GaLa12O24Sn2V in R-3, no. 148 by HSE -> calculated min. direct gap 1.78 eV, calculated fundamental gap including spin–orbit effects 1.77 eV
Ca3Pb2SnTe6 in C2/m by HSE -> calculated min. direct gap 1.81 eV, calculated fundamental gap including spin–orbit effects 1.14 eV
N5PSnZn3 in P21, no. 4 by HSE -> calculated min. direct gap 2.87 eV, calculated fundamental gap including spin–orbit effects 2.82 eV
gadolinium magnesium aluminum oxide (GdMgAlO4) in Pnma, no. 62 by HSE -> calculated min. direct gap 5.10 eV
AlCsRbS4Tl in C2, no. 5 by HSE -> calculated min. direct gap 3.10 eV, calculated fundamental gap including spin–orbit effects 3.02 eV
wurtzite MgTe in P63mc by HSE -> calculated min. direct gap 3.30 eV, calculated fundamental gap including spin–orbit effects 3.02 eV, density 3.73 g cm⁻³, E_compound − E_competing phases -506 meV atom⁻¹; vs observed: band gap = 3.49 eV (β, wurtzite, direct), density = 3.85 g/cm³ (wurtzite)
V-Fe-Os-Al compound VFeOsAl in F-43m, no. 216 by HSE -> calculated min. direct gap 1.24 eV, calculated fundamental gap including spin–orbit effects 0.70 eV
K6O(SO4)2 in Fm-3m by HSE -> calculated min. direct gap 3.78 eV, density 2.32 g cm⁻³, E_compound − E_competing phases -2 meV atom⁻¹
SnWO4 in I41/amd by HSE -> calculated min. direct gap 3.47 eV, calculated fundamental gap including spin–orbit effects 3.41 eV; vs observed: SnWO4 (β, cubic, P213): band gap = 2.6 eV
P4Si2W in R3m, no. 160 by HSE -> calculated min. direct gap 0.76 eV, calculated fundamental gap including spin–orbit effects 0.40 eV
GeO4Ti in Cmcm, no. 63 by HSE -> calculated min. direct gap 3.36 eV, calculated fundamental gap including spin–orbit effects 3.11 eV
thallium titanium oxide (Tl2Ti2O7) in Fd-3m, no. 227 by HSE -> calculated min. direct gap 0.95 eV, calculated fundamental gap including spin–orbit effects 0.64 eV
lithium cobalt nitride (Li2CoN) in C2/m, no. 12 by HSE -> calculated min. direct gap 0.83 eV
O2Si in P2/c, no. 13 by HSE -> calculated min. direct gap 7.63 eV; vs observed: O2Si (P42/mnm): optical gap = 8.75 eV (single crystal, 290 K, optical absorption threshold)
lanthanum yttrium nitride (LaY3N4) in P4/nmm, no. 129 by r²SCAN -> calculated min. direct gap 0.45 eV
Cs2NaLi4SbTe2 in R3m by HSE06+D3 -> calculated min. direct gap 1.78 eV, calculated fundamental gap including spin–orbit effects 1.58 eV, density 4.12 g cm⁻³, E_compound − E_competing phases 69 meV atom⁻¹